Calculated properties

Task: estimate the rev-vdW-DF2 result for NiSO4·H2O in C2/c.
Answer: volume 9.5 Å³/atom
As measured, NiSO4·H2O (C2/c) has a volume of 9.50 Å³/atom (diffraction).

Q: What does vdW-DF2 give for B4 Ce1 in P4/mbm, #127?
A: The formation energy is -0.56 eV/atom.

Task: estimate the OFR2 result for Ti2AlC MAX phase.
Answer: isotropic shear modulus 122 GPa, isotropic Young's modulus 286 GPa, isotropic Poisson's ratio 0.176, elastic constant C11 320 GPa, elastic constant C12 65.6 GPa and elastic constant C13 65.4 GPa
In the lab, Ti2AlC (P63/mmc) shows a shear modulus of 118 GPa (polycrystal, ultrasonic speeds of sound), a Young's modulus of 277 GPa (polycrystal, ultrasonic speeds of sound) and a Poisson's ratio of 0.19.

Task: estimate the LAK result for wurtz-stannite Cu2MgSiS4.
Answer: formation energy -0.88 eV/atom

Q: What does HSE06 give for A15 Mo3Si?
A: The volume is 14.3 Å³/atom.
In experiments on it, the volume is 14.64 Å³/atom (diffraction).

Task: estimate the optB86b-vdW result for ScCl3 in R-3.
Answer: volume 25.5 Å³/atom
Experimentally, ScCl3 (R-3) has a volume of 26.11 Å³/atom (293 K, diffraction).

Q: What does r2SCAN+D3 give for rock-salt EuS?
A: The isotropic shear modulus is 42.7 GPa, the isotropic Young's modulus is 102 GPa, the isotropic Poisson's ratio is 0.199, the elastic constant C11 is 151 GPa, the elastic constant C12 is 9.4 GPa and the elastic constant C13 is 9.4 GPa.
Experiment gives it a C11 of 130 GPa (ultrasonic velocity) and a C12 of 11 GPa (ultrasonic velocity).

Task: estimate the r2SCAN0 result for hcp Ho in P63/mmc.
Answer: bulk modulus 46 GPa
Measurements on it find a bulk modulus of 40.4 GPa (298 K).

Task: estimate the r2SCAN+D3 result for antifluorite Be2B in Fm-3m.
Answer: volume 7.8 Å³/atom
When it is measured, the volume is 8.49 Å³/atom (diffraction).

Q: What does DD-r2SCANH with spin-orbit coupling give for chalcopyrite CdSiAs2 (based on the r2SCAN crystal structure)?
A: The theoretical least direct gap is 1.45 eV.
In experiments on it, the band gap is 1.55 eV (chalcopyrite).

Q: What does r2SCAN0 give for alpha-Mg3Sb2?
A: The volume is 25.9 Å³/atom.
When Mg3Sb2 (P-3m1) is measured, the volume is 26.18 Å³/atom (diffraction).

Task: estimate the SCAN result for Ca1 O3 Sn1 in Pnma, #62.
Answer: volume 12.3 Å³/atom
Experimentally, it has a volume of 12.42 Å³/atom (diffraction).

Task: estimate the revTPSS result for α-Sc.
Answer: elastic constant C33 107 GPa, elastic constant C44 31.3 GPa and elastic constant C66 33.1 GPa
Measurements on Sc (P63/mmc) find a C33 of 107 GPa (hexagonal, single crystal, 298 K), a C44 of 27.7 GPa (single crystal) and a C66 of 29.8 GPa (hcp, 300 K).

Q: What does optB86b-vdW give for scheelite-type SrMoO4?
A: The volume is 14.6 Å³/atom.
Measurements on it find a volume of 14.71 Å³/atom (diffraction).

Task: estimate the optB88-vdW result for Bi2Fe4O9 in Pbam.
Answer: volume 13.6 Å³/atom
Experiment gives it a volume of 13.43 Å³/atom (diffraction).

Task: estimate the AM05 result for Cd1 O3 Si1 in P2_1/c, #14.
Answer: lattice constant a 7.001 Å, lattice constant b 7.295 Å, lattice constant c 15.125 Å and cell angle β 95.23 degrees
Measurements on it find a = 6.946, b = 7.256, c = 15.07 Å (on the paper's own axes).

Task: estimate the MS2 result for delafossite AgInO2 in R-3m, #166.
Answer: volume 14.7 Å³/atom
Measurements on it find a volume of 14.63 Å³/atom (diffraction).

Q: What does revTPSS give for Cd1 Ce1 Cs1 Se3 in Cmcm, #63?
A: The lattice constant a is 4.407 Å, the lattice constant b is 16.136 Å and the lattice constant c is 11.392 Å.
In experiments on it, a = 4.388, b = 15.758, c = 11.424 Å (153 K, diffraction, on the paper's own axes).

Q: What does r2SCAN+D3 give for AlB2-type YB2?
A: The formation energy is -0.66 eV/atom.

Task: estimate the SCAN result for orthorhombic OsB2 in Pmmn, #59.
Answer: bulk modulus 331 GPa
In the lab, it shows a bulk modulus of 343 GPa (equation of state).

Task: estimate the r2SCAN+D4 result for ErPdBi in F-43m.
Answer: isotropic shear modulus 43.9 GPa, isotropic Young's modulus 114 GPa, isotropic Poisson's ratio 0.295, elastic constant C11 146 GPa, elastic constant C12 65.8 GPa and elastic constant C13 65.8 GPa
Experimentally, it has a Young's modulus of 110 GPa (half-Heusler, polycrystal, PEM).

Task: estimate the BLYP result for marcasite FeTe2.
Answer: magnetic moment 0.00 μB/atom

Task: estimate the PBEsol result for matlockite-type BiOI (remark: the highest of several in any direction).
Answer: LO phonon at Γ 480 cm⁻¹

Q: What does r2SCAN+rVV10, corrected for spin-orbit coupling give for marshite (CuI)?
A: The theoretical band gap is 1.52 eV.
As measured, it has a band gap of 2.95 eV (sphalerite, 298 K, direct).